First-principles data

With r2SCAN+U, we obtain for Ag₂CuHgF₆ (P2₁/c, No. 14) a volume of 14.0 Å³/atom.
With r2SCAN meta-GGA, we obtain for CoAsP (P2₁, No. 4) a volume of 14.1 Å³/atom.
Calculations on Y3HfZr2N6 (C2/m) with r2SCAN meta-GGA yield a volume of 13.1 Å³/atom.
With r2SCAN meta-GGA, we obtain for LaCuGa5 (P4/mmm) a volume of 19.4 Å³/atom.
Calculations on BaV10O17 (C2/c) with r2SCAN+U yield a volume of 10.8 Å³/atom.
With r2SCAN meta-GGA, we obtain for HfCrCo (Amm2, No. 38) a volume of 14.6 Å³/atom.
Calculations on Ti₅Sb₃S (P6₃/mcm, No. 193) with r2SCAN meta-GGA yield a volume of 17.8 Å³/atom.
Calculations on Ca₂Pt₄CuP₃ (P-4m2, No. 115) with r2SCAN meta-GGA yield a volume of 17.1 Å³/atom.
Calculations on PtAsS (Pca21) with r2SCAN meta-GGA yield a volume of 18.0 Å³/atom.
Calculations on Sc₃Mg₃In₂ (Pmmm, No. 47) with r2SCAN meta-GGA yield a volume of 22.3 Å³/atom.
Calculations on LaPdSi₃ (P2/m, No. 10) with r2SCAN meta-GGA yield a volume of 19.4 Å³/atom.
With r2SCAN meta-GGA, we obtain for NaIrPbH₆ (F-43m, No. 216) a volume of 11.4 Å³/atom.
With r2SCAN+rVV10, we obtain for Fr4HgAs2 (R-3m) a volume of 48.2 Å³/atom.
Calculations on Ni₅Cu₄ (I4/mmm, No. 139) with r2SCAN meta-GGA yield a volume of 10.9 Å³/atom.
With r2SCAN+rVV10, we obtain for GaNb2Te4 (C2/m) a volume of 26.2 Å³/atom.
Calculations on ScAu₆Zn₅ (Cmmm, No. 65) with r2SCAN meta-GGA yield a volume of 16.2 Å³/atom.
Calculations on Rb₂CuHgF₆ (I4/mmm, No. 139) with r2SCAN meta-GGA yield a volume of 16.3 Å³/atom.
With r2SCAN+rVV10, we obtain for Cs2SnGeBr6 (Fm-3m) a volume of 35.7 Å³/atom.
Calculations on MgTi₅S₁₀ (P-1, No. 2) with r2SCAN meta-GGA yield a volume of 19.5 Å³/atom.
With r2SCAN meta-GGA, we obtain for Zr₂ZnN (P6₃/mmc, No. 194) a volume of 16.3 Å³/atom.
Calculations on V₂CrGa₂ (C2/m, No. 12) with r2SCAN meta-GGA yield a volume of 14.1 Å³/atom.
With r2SCAN meta-GGA, we obtain for YGaO₃ (R-3c, No. 167) a volume of 11.0 Å³/atom.
With r2SCAN meta-GGA, we obtain for Mg6Cu16Si7-type Zr₆Ni₁₆Ge₇ a volume of 13.3 Å³/atom.
Calculations on ZnScInO4 (Imma) with r2SCAN meta-GGA yield a volume of 12.3 Å³/atom.
With r2SCAN+U, we obtain for Mn₄Si₅O₁₅ (P-1, No. 2) a volume of 11.6 Å³/atom.
In experiments on CuSO4·5H2O (P-1), the volume is 8.55 Å³/atom (295 K, diffraction). With r2SCAN+rVV10, we obtain for CuSO4·5H2O (P-1) a volume of 8.3 Å³/atom.
Calculations on Li₂CeSe₃ (C2/m, No. 12) with r2SCAN meta-GGA yield a volume of 23.1 Å³/atom.
Calculations on Na₂MoReO₆ (P2₁/c, No. 14) with r2SCAN+U yield a volume of 11.4 Å³/atom.
With r2SCAN meta-GGA, we obtain for Sc₃Pd₂Si₃ (Cmcm, No. 63) a volume of 17.0 Å³/atom.
With r2SCAN meta-GGA, we obtain for CrFe₂B₄ (Immm, No. 71) a volume of 7.9 Å³/atom.
In the lab, Ce(IO3)3 (P21/c) shows a volume of 15.64 Å³/atom (290 K, diffraction). With r2SCAN meta-GGA, we obtain for Ce(IO₃)₃ (P2₁/c, No. 14) a volume of 15.8 Å³/atom.
Calculations on Eu₂Pt₇ (P6₃/mmc, No. 194) with r2SCAN meta-GGA yield a volume of 18.7 Å³/atom.